Computed values

BaYO2Cl (P4mm) by HSE => calculated smallest direct gap 5.061 eV
LaN2Sc (P3m1, No. 156) by HSE => calculated smallest direct gap 1.008 eV
CaSnN2 (I-42d) by HSE => calculated smallest direct gap 2.391 eV; vs expt.: CaSnN2 (R-3m): band gap = 2.3 eV (UV-vis diffuse reflectance)
tetragonal CuHg<sub>2</sub>AlSe<sub>4</sub> (I-4), at the lattice parameters of CuHg<sub>2</sub>AlS<sub>4</sub> by evGW@r2SCAN => calculated smallest direct gap 0.897 eV
Cs2SiS3 (C2/m), -0.75% uniaxial strain along [010] by SCAN0 => calculated smallest direct gap 5.014 eV
rhombohedral PbMgSeTe (R3m), at the lattice parameters of PbCdSeTe by r2SCAN0 => calculated smallest direct gap 2.208 eV
orthorhombic ordered BeHgS<sub>0.5</sub>Te<sub>1.5</sub> (Pmm2), (001) in-plane biaxial strain of -3%, no out-of-plane cell relaxation by GW (G₀W₀@PBE) => calculated smallest direct gap 0.699 eV
BaSn2N2 (R-3m) by r2SCAN+rVV10 (remark: doubtful: the gap is so narrow that the bands may be crossed or inverted) => calculated smallest direct gap 0.342 eV
Ge3Si11 (R3m) by HSEsol+SOC => calculated smallest direct gap 1.846 eV
rhombohedral Cs<sub>2</sub>AuBr (R-3m) by vdW-DF2 => calculated smallest direct gap 3.014 eV
wurtzite BeO, +2% (10-10) biaxial strain by HSE => calculated smallest direct gap 9.159 eV; vs expt.: unstrained BeO (P63mc): band gap = 10.6 eV
ZnCN2 (I-42d), -1.5% uniaxial strain along [110] by HSE => calculated smallest direct gap 5.262 eV, energy relative to the unstrained cell 0.548 meV/atom, uniaxial stress, positive in tension -0.886 GPa
rutile SnO<sub>2</sub> (P4<sub>2</sub>/mnm), -1.2% [100] uniaxial strain by GGA-PBEsol => calculated smallest direct gap 0.953 eV; vs expt.: unstrained SnO2 (P42/mnm): band gap = 3.6 eV (300 K, optical)
monoclinic Cs<sub>2</sub>KInBr<sub>4</sub> (P2/m) by r²SCAN => calculated smallest direct gap 3.493 eV
monoclinic ordered PbSnSeTe<sub>0.5</sub>S<sub>0.5</sub> (Cm), +1.6% [010] uniaxial strain by r²SCAN => calculated smallest direct gap 0.477 eV
CaMg2Bi2 (P-3m1), -1.5% biaxial strain in the (0001) plane by SCAN0 => calculated smallest direct gap 1.929 eV
Sr2Au2SSeF2 (P4mm) by PBEsol0+SOC => calculated smallest direct gap 1.851 eV
tetragonal Al<sub>6</sub>PAs<sub>3</sub>Sb<sub>2</sub> (P-4m2) by HSE => calculated smallest direct gap 1.516 eV
monoclinic K<sub>2</sub>ThCu<sub>2</sub>S<sub>4</sub> (C2/m) by N12 => calculated smallest direct gap 1.392 eV; vs expt.: band gap = 2.17 eV (optical measurement)
trigonal ZrSn<sub>2</sub>S<sub>4</sub>Se<sub>2</sub> (P3m1), at 3 GPa by r2SCAN+D3(BJ) => calculated smallest direct gap 1.425 eV
Cs2NaRhF6 (Fm-3m) by r2SCAN50 => calculated smallest direct gap 8.877 eV
cubic Rb<sub>2</sub>SiH<sub>6</sub> (Fm-3m) by B3LYP => calculated smallest direct gap 4.208 eV
Au2CdSnS4 (I-42m) by HISS => calculated smallest direct gap 0.778 eV, hole mass (harmonic mean over directions) 0.261 m_e
tetragonal Y<sub>2</sub>O<sub>2</sub>Te (I4/mmm), +1.6% axial strain along [100] at fixed cross-section by r²SCAN => calculated smallest direct gap 2.598 eV